tetragonal intermetallic Ba2Zn3Bi4 in P4mm was studied in a learned potential, which relaxed it where DFT didn't, where its volume after relaxation with a machine-learning potential only equals 29.52 Å³ per atom, its formation energy E_f from a purely MLIP-based relaxation equals -0.514 eV atom⁻¹ and its energy above hull after MLIP-only relaxation equals 34 meV/atom.
cubic potassium barium iridium hydride KBaIrH6 in F-43m was studied in HSE06 hybrid DFT, where its computed band gap equals 4.37 eV.
Within r2SCAN meta-GGA, orthorhombic ordered Rb0.5K0.5NaO in Pmma is found to have a computed band gap of 2.89 eV.
LiCa2IrN2 in Pmmm was studied in r2SCAN meta-GGA, where its ΔEf equals -0.76 eV atom⁻¹.
Within r2SCAN meta-GGA, monoclinic ordered Ta0.5Nb0.5S3 in Pm is found to have a net magnetic moment μ of 0.00 Bohr magnetons per atom.
Within r2SCAN+rVV10, tetragonal beryllium aluminum telluride BeAl2Te4 in I-4 is found to have a density ρ of 4.74 g/cm^3, a decomposition energy ΔEd (compound minus competing phases) of -5 meV/atom and an atomization energy per atom of 3.57 eV atom⁻¹.
Within PBEsol, at 300 K with vibrations, tetragonal sodium magnesium antimonide NaMgSb in P4/nmm is found to have a PBEsol volume at 300 K including vibrational effects of 27.71 Å³ per atom. When NaMgSb (P4/nmm) is measured, the volume is 27.57 Å³/atom (diffraction).
AuGaSn in P213 was studied in r2SCAN+rVV10, where its density ρ equals 9.57 g/cm^3, its decomposition energy ΔEd (compound minus competing phases) equals 104 meV/atom, its atomization energy per atom equals 3.49 eV atom⁻¹ and its total DOS at the Fermi energy equals 0.47 per eV per atom.